Computed values

Al3NPAs(11-20) surface (#156), 3.7 Å thin film by DFT (r2SCAN) => calculated bandgap energy 2.08 eV
VTiO4(100) surface (#119), 5.7 Å thin film by DFT (PBE) => magnetic moment per atom 0.13 Bohr magnetons per atom
Ca2AgSi (Amm2), (010) surface, 7.8 Å film by DFT-LDA (remark: doubtful: it includes the strain energy of another functional's geometry) => E_surf 0.89 J/m^2
chalcopyrite AgGaS2 (I-42d), (110) surface, 6.1 Å film by SCAN => ionization potential 6.19 eV
Zn2Mg2STe3 (#8) by PET-OMAD-S (machine-learned potential) => frequency of the lowest Γ-point optical mode (negative values denote imaginary frequencies) 39.20 cm-1
V2HfH4 (#88) by DFT (PBE) => formation enthalpy -0.31 eV atom⁻¹
L12 Co3Ta(111) surface (#221), 6.2 Å thin film by WC (remark: doubtful: it includes the strain energy of another functional's geometry) => E_surf 3.33 J/m^2
YNi2Si2 (I4/mmm), neutral Si vacancy, 25-atom cell, from the pure elements by DFT (PBEsol) => ΔEf 3.31 eV
HfO2(100) surface (#29), 10.4 Å thin film by DFT (PBE) => ionization potential 7.18 eV
GaIn2As3(100) surface (#119), 8.4 Å thin film by DFT (PBE) => ionization potential 4.84 eV
Bi4Sb2Te9 (#12), two-dimensional crystal, 1-layer slab by PBE+D3 => ionization potential 5.13 eV
FeC2N2Te2 (#12), two-dimensional crystal, 1-layer slab by hybrid DFT (HSE06) => EA 2.72 eV
MoW2Si6(100) surface (#69), 4.6 Å thin film by DFT (PBE) => mean distance to the closest neighbouring atom 2.549 angstrom, z_max − z_min of the slab's atomic positions 2.720 angstrom, minimum atomic pair distance r_min 2.470 angstrom
GaNaSe2(101) surface (#140), 7.4 Å thin film by optB88-vdW (remark: doubtful: it includes the strain energy of another functional's geometry) => E_surf 0.59 J/m^2
MgZnO2 (R3m), (11-20) surface, 4.9 Å film by PBEsol+D3 => ionization potential 5.39 eV
La4SeSO12 (C2) by DFT (PBEsol) => calculated bandgap energy 3.70 eV
Bi2Sb4Se9, sheet by DFT (PBE) => EA 5.00 eV
TiTaSi2 (R-3m), (11-20) surface, 7.2 Å film by PET-OMat-S (machine-learned potential) => E_surf 1.76 J/m^2
rock-salt ScN (Fm-3m), (001) surface, 6.8 Å film by DFT (PBEsol) (remark: doubtful: it includes the strain energy of another functional's geometry) => E_surf 1.39 J/m^2
zircon-type VBiO4(110) surface, 7.8 Å thin film by vdW-DF => calculated bandgap energy 2.19 eV
CdMg5Se4S2 (#8) by DFT (r2SCAN) => average volume per atom 25.4 Å³/atom
rutile VO2(001) surface, 4.2 Å thin film by DFT (r2SCAN) => magnetic moment per atom 0.11 Bohr magnetons per atom
cubic ZrBaO3 (#221), Sc atom occupying a Zr lattice site, sublattice concentration 1/8 by DFT (PBE) => calculated largest gap near EF 3.261 eV, calculated highest occupied to lowest unoccupied eigenvalue gap 0.000 eV [measured: undoped ZrBaO3 (perovskite, Pm-3m): band gap = 5.0 eV (powder, optical spectroscopy)]
Ga2SbP (#115) by DFT (PBEsol) => theoretical density 5.041 g/cm^3, mean distance to the closest neighbouring atom 2.459 angstrom, average bond length from P to its 4 closest atoms 2.414 angstrom, average bond length from Sb to its 4 closest atoms 2.593 angstrom